RPBE predicts that NiPdGeSi (No. 99) has a DOS within ~0.2 eV of E$_F$ of 0.298 states/eV per atom.
r2SCAN meta-GGA predicts that MnFePd3Ni3 (Pmmm) (+1.6% uniaxial strain along [010]) has a DOS within ~0.2 eV of E$_F$ of 0.482 states/eV per atom, an electron spin polarization in an energy window around E$_F$ of -43.68 %, a maximum local spin moment of 4.002 μ_B, an E$_{strain}$ of 1.583 meV atom⁻¹ and a longitudinal stress in uniaxial tension (+) or compression (−) of 2.520 GPa.
DFT-LDA gives platinum (Pt) (No. 225) a DOS within ~0.2 eV of E$_F$ of 1.734 states/eV per atom, a Fermi velocity averaged over the Fermi surface of 4.427 10⁵ m/s, a VRH shear modulus G of 77.11 GPa, a polycrystalline Young's modulus (Hill) of 214.2 GPa, a c$_{11}$ of 394.0 GPa and a c$_{12}$ of 283.9 GPa. Measurements on it find a shear modulus of 64 GPa (fcc), a Young's modulus of 170 GPa (polycrystal, wire), a C11 of 347 GPa (cubic, single crystal, 298 K) and a C12 of 250.7 GPa (cubic, single crystal).
vdW-DF-cx predicts that hexagonal diamond Sn (P63/mmc) (remark: doubtful) has a DOS within ~0.2 eV of E$_F$ of 0.040 states/eV per atom.
r2SCAN meta-GGA predicts that InLaN$_2$ (No. 123) has a DOS within ~0.2 eV of E$_F$ of 0.276 states/eV per atom and a Fermi velocity averaged over the Fermi surface of 2.834 10⁵ m/s.
GGA-PBE predicts that NbTiSi2 (Cmmm) (on the lattice of HfTiSi2) has a DOS within ~0.2 eV of E$_F$ of 0.635 states/eV per atom.
DFT-LDA predicts that IrMoSi (No. 216) has a DOS within ~0.2 eV of E$_F$ of 0.701 states/eV per atom and a Fermi velocity averaged over the Fermi surface of 3.994 10⁵ m/s.
WC+SOC predicts that Pd5AuSn2 (Amm2) has a DOS within ~0.2 eV of E$_F$ of 0.374 states/eV per atom.
WC gives HfTiCN (No. 123) ((100)-plane biaxial strain: -2.4%, cell clamped out of plane) a DOS within ~0.2 eV of E$_F$ of 0.293 states/eV per atom and a Fermi velocity averaged over the Fermi surface of 6.697 10⁵ m/s.
revPBE predicts that FeNi$_3$ (No. 12) ((001) plane strained biaxially by -0.5%) has a DOS within ~0.2 eV of E$_F$ of 1.229 states/eV per atom, a Fermi velocity averaged over the Fermi surface of 2.528 10⁵ m/s, an electron spin polarization in an energy window around E$_F$ of -74.00 %, a maximum local spin moment of 2.847 μ_B, an E$_{strain}$ of 0.433 meV atom⁻¹ and a ⟨σ$_∥$⟩ (tension positive) of -1.279 GPa. In experiments on unstrained Fe0.25Ni0.75 (Pm-3m), the ordered moment is 3.1 μB (single crystal, for Fe, 300 K, atomically ordered, neutron scattering).
revPBE gives GaAuRu$_2$ (No. 123) a DOS within ~0.2 eV of E$_F$ of 1.312 states/eV per atom and a Fermi velocity averaged over the Fermi surface of 3.083 10⁵ m/s.
revTPSS predicts that Hf4C3N (Pm-3m) (+2.4% biaxial strain in the (001) plane) has a DOS within ~0.2 eV of E$_F$ of 0.182 states/eV per atom.
DFT-LDA gives PbInLi$_2$ (No. 225) (remark: doubtful) a DOS within ~0.2 eV of E$_F$ of 0.403 states/eV per atom and a Fermi velocity averaged over the Fermi surface of 10.30 10⁵ m/s.
PW91 gives CoTa$_2$ (No. 140) a DOS within ~0.2 eV of E$_F$ of 0.875 states/eV per atom.
GGA-PBEsol gives PdIrSi$_2$ (No. 11) a DOS within ~0.2 eV of E$_F$ of 0.236 states/eV per atom.
r2SCAN+rVV10+SOC gives MoWTaP$_3$ (No. 38) (+2.4% [100] uniaxial strain) a DOS within ~0.2 eV of E$_F$ of 0.413 states/eV per atom.
GGA-PBEsol predicts that TaV2N3 (P-6m2) (remark: doubtful) has a DOS within ~0.2 eV of E$_F$ of 0.123 states/eV per atom.
WC gives PdZrSe$_4$ (No. 10) (in the ZrPdTe$_4$ lattice) (remark: doubtful) a DOS within ~0.2 eV of E$_F$ of 0.280 states/eV per atom.
r2SCAN meta-GGA gives ReSSe (No. 160) a DOS within ~0.2 eV of E$_F$ of 0.692 states/eV per atom and a Fermi velocity averaged over the Fermi surface of 3.508 10⁵ m/s.
GGA-PBEsol predicts that bcc cobalt has a DOS within ~0.2 eV of E$_F$ of 1.505 states/eV per atom, a Fermi velocity averaged over the Fermi surface of 3.111 10⁵ m/s, an electron spin polarization in an energy window around E$_F$ of -80.93 % and a maximum local spin moment of 1.697 μ_B. Experimentally, Co (Im-3m) has an ordered moment of 1.7 μB (film, for Co).
GGA-PBEsol predicts that VNiSi (F-43m) has a DOS within ~0.2 eV of E$_F$ of 1.324 states/eV per atom, a Fermi velocity averaged over the Fermi surface of 1.450 10⁵ m/s, an electron spin polarization in an energy window around E$_F$ of 77.56 %, a VRH shear modulus G of 79.85 GPa, a polycrystalline Young's modulus (Hill) of 209.3 GPa and a c$_{11}$ of 269.2 GPa.
GGA-PBE predicts that Al$_2$RhRu (No. 123) (uniaxial [110] strain of +2%, laterally clamped) has a DOS within ~0.2 eV of E$_F$ of 0.454 states/eV per atom, a Fermi velocity averaged over the Fermi surface of 4.972 10⁵ m/s, an E$_{strain}$ of 5.716 meV atom⁻¹ and a longitudinal stress in uniaxial tension (+) or compression (−) of 6.584 GPa.
GGA-PBEsol gives MnCoCTe (No. 31) a DOS within ~0.2 eV of E$_F$ of 0.556 states/eV per atom, an electron spin polarization in an energy window around E$_F$ of -11.64 % and a maximum local spin moment of 1.986 μ_B.
r2SCAN meta-GGA predicts that alpha-titanium has a DOS within ~0.2 eV of E$_F$ of 0.867 states/eV per atom and a Fermi velocity averaged over the Fermi surface of 3.250 10⁵ m/s.
DFT-LDA predicts that TiLaO$_2$Se (No. 123) has a DOS within ~0.2 eV of E$_F$ of 0.328 states/eV per atom.
WC predicts that Pt$_3$ZrSi$_4$ (No. 6) has a DOS within ~0.2 eV of E$_F$ of 0.509 states/eV per atom.
GGA-PBEsol predicts that Eu3CdO4 (Pm-3m) has a DOS within ~0.2 eV of E$_F$ of 0.922 states/eV per atom, an electron spin polarization in an energy window around E$_F$ of 92.64 % and a maximum local spin moment of 6.653 μ_B.
GGA-PBE predicts that Mo$_2$W$_5$ (No. 12) has a DOS within ~0.2 eV of E$_F$ of 0.509 states/eV per atom.
GGA-PBE predicts that NaTl-type LiCd (Fd-3m) has a DOS within ~0.2 eV of E$_F$ of 0.340 states/eV per atom and a Fermi velocity averaged over the Fermi surface of 10.13 10⁵ m/s.
AM05 gives LuAuGe (P63mc) (+1.5% uniaxial strain along [11-20]) (remark: doubtful) a DOS within ~0.2 eV of E$_F$ of 0.144 states/eV per atom.
r2SCAN meta-GGA predicts that Mg$_3$B$_5$C (No. 38) ((010) plane strained biaxially by +2.4%) has a DOS within ~0.2 eV of E$_F$ of 0.150 states/eV per atom.
GGA-PBEsol predicts that MoTaGeSi$_3$ (No. 38) has a DOS within ~0.2 eV of E$_F$ of 0.267 states/eV per atom.